Computed values

At the MS2 level, Be$_{4}$IrIn (F-43m, #216) shows a volume of 11 Å³/atom.
At the DFT-HSE06 level, FrRb2TaO4 (I-42m) shows a density of 5.436 g/cm³, a mean distance to the nearest neighbour of 2.286 Å, a lattice constant a of 6.824 Å, a lattice constant c of 8.380 Å and a mean distance from the Rb site to its 4 nearest neighbours of 2.773 Å.
At the DFT-HSE06 level, Nb5Ag (Cmmm) (remark: without LO-TO splitting) shows a highest zone-center phonon frequency of 235 cm-1.
At the DFT-PBEsol level, MgLaZnIn$_{2}$ (I4mm, #107) shows a volume of 24 Å³/atom.
According to r²SCAN+SOC, Zr$_{2}$NbVW$_{2}$ (C2/m, #12) has a density of states within about 0.4 eV of the Fermi level of 1.104 states/eV per atom.
According to DFT-r2SCAN, Zr$_{2}$WV$_{3}$ (R-3m, #166) (constrained to the Zr$_{2}$WMo$_{3}$ lattice) has a density of states within about 0.2 eV of the Fermi level of 2.033 states/eV per atom, a Drude plasma energy (mean over directions) of 3.655 eV, a Drude plasma energy (in the basal plane) of 3.411 eV, a Drude plasma energy (along c) of 4.100 eV, a resistivity times mean free path, ρλ (mean over directions) of 8.199 10⁻¹⁶ Ω m² and a resistivity times mean free path, ρλ (in the basal plane) of 9.129 10⁻¹⁶ Ω m².
According to DFT-PBEsol, PtCd$_{5}$ (P-62m, #189) has a bulk modulus of 96 GPa.
According to r²SCANh, Na$_{2}$CuAs (Cmcm, #63) has a theoretical smallest direct gap of 1.493 eV.
According to optB88-vdW, MoRu$_{3}$RhAl$_{3}$ (Amm2, #38) (remark: doubtful: it includes the strain energy of another functional's geometry) has a formation energy of -0.6 eV/atom.
At the DFT-PBEsol level, Nb3Cu (Pm-3n) shows a lowest optical phonon at the zone centre (negative if imaginary) of 107.0 cm⁻¹.
According to DFT-HSE06, ordered Hg$_{0.5}$Zn$_{0.5}$Te (I-42d, #122) has a theoretical band gap of 1.0 eV.
According to DFT-HSE06, Hf$_{2}$PbGeO$_{8}$ (Cmm2, #35) has a theoretical smallest direct gap of 2.920 eV.
At the HISS level, Zn2Sn2BiP2As (C2) shows a theoretical band gap of 0.9 eV.
Experiment gives Ti2Cd (I4/mmm) a volume of 18.36 Å³/atom (diffraction). According to DFT-PBEsol, Ti$_{2}$Cd (P6$_{3}$/mmc, #194) has a volume of 18 Å³/atom.
According to DFT-r2SCAN, VPd (Pmma, #51) (under uniaxial strain of +1.5% in the [100] direction) has a volume of 14 Å³/atom.
According to HISS, SrNb2Cu2 (I4/mmm) has a theoretical band gap of 0.0 eV.
At the PET-OMat-S (machine-learned potential) level, Ga2AlBP4 (P3m1) shows a volume of 19 Å³/atom.
According to AM05, CaAg$_{2}$In (Fm-3m, #225) (constrained to the YAg$_{2}$In lattice) (remark: doubtful) has a mean Fermi velocity of 7.964 10⁵ m/s.
According to DFT-PBEsol, Mg$_{2}$CdNd (Fm-3m, #225) has a theoretical band gap of 0.0 eV.
According to DFT-PBEsol, ordered Mg$_{0.5}$Cd$_{0.5}$PbAs$_{2}$ (I-4, #82) has a volume of 29 Å³/atom.
According to MACE-MPA-0+D3(BJ) (machine-learned potential), Hf$_{2}$TiGeC$_{4}$ (P3m1, #156) (remark: doubtful: it relaxed to a cell whose proportions differ from the given one's by over 8%) has an elastic constant C44 of 47.31 GPa, a Poisson's ratio (Hill average) of 0.373, a longitudinal speed of sound in a polycrystal of 4.733 km/s, a transverse speed of sound in a polycrystal of 2.129 km/s and an elastic Debye temperature of 298.9 K.
Measurements on Ga2Te5 (I4/m) find a smallest direct gap of 1.36 eV (film, optical absorption corrected for scattering). According to GLLB-SC, digallium pentatelluride (I4/m, #87) (under uniaxial strain of +1.5% in the [100] direction) has a theoretical band gap of 1.8 eV.
According to PBEsol+D3, Na3Ag3Sb2 (R-3m) (remark: doubtful: it includes the strain energy of another functional's geometry) has a formation energy of -0.1 eV/atom.
According to DFT-r2SCAN, CaNiF$_{6}$ (R-3, #148) (+4.5% strain along the [1-100] axis, no transverse cell relaxation) has an energy relative to the unstrained cell of 3.509 meV/atom and a uniaxial stress, positive in tension of 1.842 GPa.